tetragonal CsF5Hf (P4/mmm, #123) was studied in PBE0, where its calculated band gap equals 9.46 eV.

Within DD-r²SCANH with spin-orbit coupling, cubic ClNZr (P213, #198) is found to have a calculated band gap of 3.93 eV. In the lab, ClNZr (R-3m) shows a band gap of 2.5 eV.